Simulation summary

PBE0 predicts that h-BN (P63/mmc) has a theoretical smallest direct gap of 5.602 eV. In experiments on BN (hexagonal (layered), P63/mmc), the smallest direct gap is 6.42 eV (film, 300 K, photocurrent excitation spectroscopy).
MS2 gives AlP2Sb (#160) a density of states within about 0.2 eV of the Fermi level of 0.065 states/eV per atom.
rev-vdW-DF2 gives CdI2-type Br2Fe (#164) a volume of 24.2 Å³ per atom. In the lab, it shows a volume of 25.63 Å³/atom (293 K, diffraction).
PBE+D3(BJ) predicts that ReSSe (P-6m2) has a lowest optical phonon at the zone centre (negative if imaginary) of 29.65 cm⁻¹.
r2SCAN gives CuLiO6Os2 (#155) (remark: doubtful: it includes the strain energy of another functional's geometry) a formation energy of -1.15 eV per atom.
PBE+D3(BJ) gives AuO2 (#63) (remark: doubtful) a lattice constant a of 3.083 Å, a lattice constant b of 10.60 Å, a lattice constant c of 5.006 Å, a mean distance to the nearest neighbour of 2.019 Å, a shortest distance from Au to its first shell of neighbours of 2.017 Å and a longest distance from Au to its first shell of neighbours of 2.024 Å.
SevenNet-l3i5+D3(BJ) (machine-learned potential) predicts that CsK3Cl4 (R-3m) (-2.4% uniaxial strain along [11-20]) has a volume of 33.0 Å³ per atom.
PBE gives Al4AsP2Sb (#25) (at p = 6 GPa) (remark: doubtful) a static dielectric constant of 11.2.
PBE predicts that MoSi2Ti (#47) has a volume of 14.4 Å³ per atom.
PBEsol predicts that Nb2Zr7 (#187) (with the lattice vectors of Ti7Nb2) has a density of states within about 0.2 eV of the Fermi level of 1.067 states/eV per atom.
PBEsol gives Si4Sn (#8) a volume of 22.6 Å³ per atom.
non-SCC DFTB (tight binding) predicts that O2Si (#180) has an energy relative to the C2 structure of -23.20 meV/atom.
r2SCAN predicts that ZnCd2WN4 (Pc) (+0.75% biaxial strain in the (001) plane) has a hole mass (harmonic mean over directions) of 1.278 m_e, an energy relative to the unstrained cell of 0.909 meV/atom and a mean in-plane stress, positive in tension of 1.438 GPa.
r2SCAN predicts that HfO3Sr (#99) (remark: doubtful) has a theoretical band gap of 4.34 eV. As measured, HfO3Sr (cubic perovskite, Pm-3m) has a band gap of 6.1 eV.
rVV10 predicts that HgSeSnTe (#6) has a volume of 29.4 Å³ per atom.
rSCAN predicts that a 2D form of MoS4Zr (with the lattice vectors of MoReS4) has a theoretical band gap of 0.00 eV.